First-principles data

ZrV2O4 [Cmmm] by r2SCAN+U => G 81 GPa, Young's modulus 195 GPa
LiGe2N3 [Cmc2_1] by Boltzmann equation in r2SCAN => ratio of coherence conductivity κ_c to total lattice thermal conductivity κ_L at 300 K (BTE with the r2SCAN functional) 0.35 %, max-to-min anisotropy ratio of the phonon thermal conductivity at 300 K from r²SCAN BTE calculations 1.47, lowest directional κ_L at 300 K (r2SCAN, phonon BTE) 41.94 W/m-K, r2SCAN Boltzmann-equation mean phonon linewidth relative to frequency at 300 K 0.43 %, orientation-averaged phonon thermal conductivity at 300 K from r²SCAN Boltzmann transport calculations 52.44 W/m-K, mean phonon thermal conductivity κ_ph at 300 K and 20 nm grain size calculated with the r2SCAN functional 8.97 W/m-K
double perovskite barium nickel tungstate by r2SCAN+U => computed bandgap energy 3.65 eV [expt.: band gap 3.2 eV (powder, UV-visible diffuse reflectance)]
NdMoBO6 [P2_1/c], element: O, site: O6 by the Bethe-Salpeter equation for an X-ray absorption spectrum (on r2SCAN's bands) (remark: at one of O's 6 sites) => BSE absorption cross-section at the first O K-edge peak 2.36 Mb